C$_6$H$_{12}$CuN$_2$O$_8$ (#2) by r²SCAN => theoretical band gap 1.62 eV
Mn3Ge (Pm-3m), +4.5% shear strain between [001] and [110] by r²SCAN (remark: doubtful) => energy relative to the unstrained cell 9.420 meV/atom, shear stress 4.736 GPa
Kr (krypton) (#194) by GW (G0W0 from HSE06) => onset of strong absorption (10 per μm) 12.10 eV, reflectance at 589 nm 2.376 %, refractive index at 589 nm 1.365, extinction coefficient at 589 nm 0.000, refractive index at 193 nm 1.410, extinction coefficient at 193 nm 0.000 [lab value: Kr (solid, Fm-3m): refractive index 1.367 (at 589 nm, 67 K)]
niobium trisulphide-I (#2), under biaxial strain of +1.6% in the (001) plane by GFN1-xTB (tight binding) => theoretical smallest direct gap 0.484 eV [lab value: unstrained NbS3 (type II, P21/m): band gap 0.38 eV (Peierls (CDW) gap 2Δ, below the Peierls transition, resistivity)]
InRu$_3$Ta$_8$ (#123) by WC => density of states within about 0.4 eV of the Fermi level 0.869 states/eV per atom
Ag$_6$SO$_6$ (#148) by r2SCAN0 => theoretical smallest direct gap 2.353 eV
Cd$_8$SeS$_3$Te$_4$ (#6), at 4 gigapascals by TPSS => theoretical smallest direct gap 0.273 eV
ZrHf$_5$C$_4$N$_2$ (#12) by GGA-PBEsol => volume 12.0 Å³ per atom
Ga$_2$ZnCo$_9$ (#123) by PBEsol+DMFT => largest lasting moment of a d shell in the paramagnet 0.862 μB, largest instantaneous moment of a d shell 1.581 μB, mass enhancement of the quasiparticles 2.450
SiN2 (Pa-3), +1.2% uniaxial strain along [001] by HSE06 => density 4.281 g/cm³, mean distance to the nearest neighbour 1.599 Å, shortest distance from N to its first shell of neighbours 1.457 Å, longest distance from N to its first shell of neighbours 1.457 Å, mean transverse strain -0.180 %
NiFe$_4$ (#87) by GGA-PBEsol (remark: doubtful: the average over energy may be far from the value at the Fermi level itself, and can even change the other way) => density of states within about 0.2 eV of the Fermi level 1.029 states/eV per atom
antifluorite dimagnesium germanide by GGA-PBEsol => longitudinal speed of sound in a polycrystal 5.947 km/s, transverse speed of sound in a polycrystal 3.721 km/s, elastic Debye temperature 439.3 K [lab value: Debye temperature 492 K (from elastic constants measured by sound velocities at 80-300 K)]
Al$_2$CuIr (#67), -0.8% uniaxial strain parallel to [010] by r²SCAN => longest distance from Al to its first shell of neighbours 3.114 Å, mean transverse strain 0.191 %
PtWGe (#62) by HSE06 (remark: doubtful: the cell's symmetry or starting geometry may have kept it from a lower structure) => formation energy 0.01 eV per atom
Sc3Ga2Al2N7 (R3m), +2.4% uniaxial strain along [11-20], other dimensions held by r2SCAN+D3(BJ)-ATM => hole mass (harmonic mean over directions) 0.558 m_e, energy relative to the unstrained cell 8.112 meV/atom, uniaxial stress, positive in tension 10.71 GPa
Ta$_4$B$_3$P (#166), using the Ta$_4$C$_3$P cell parameters by r²SCAN => mean distance to the nearest neighbour 2.264 Å, mean distance from the B site to its 6 nearest neighbours 2.246 Å
AsGaO$_3$ (#99) by rev-vdW-DF2 => hole mass (harmonic mean over directions) 1.076 m_e
Ag$_3$KS$_2$ (#166) by HSE06 (remark: doubtful: it includes the strain energy of another functional's geometry) => formation energy -0.31 eV per atom
AlCe (#63) by SevenNet-l3i5 (machine-learned potential) => volume 24.0 Å³ per atom
Mo$_2$Ti$_3$HfGe$_4$ (#38), using the HfZr$_3$Mo$_2$Ge$_4$ cell parameters by OFR2 => density of states within about 0.2 eV of the Fermi level 0.451 states/eV per atom
SnGeSe$_2$ (#31) by r²SCAN => hole mass (harmonic mean over directions) 0.279 m_e
Ga$_5$Ni$_2$Sr (#71) by HSE12s => density of states within about 0.2 eV of the Fermi level 0.243 states/eV per atom
Ir$_4$P$_4$Se$_3$S (#146) by PET-OMat-S (machine-learned potential) (remark: without LO-TO splitting) => highest zone-center phonon frequency 426 cm⁻¹
Ru$_2$InP (#63) by r²SCAN => formation energy -0.38 eV per atom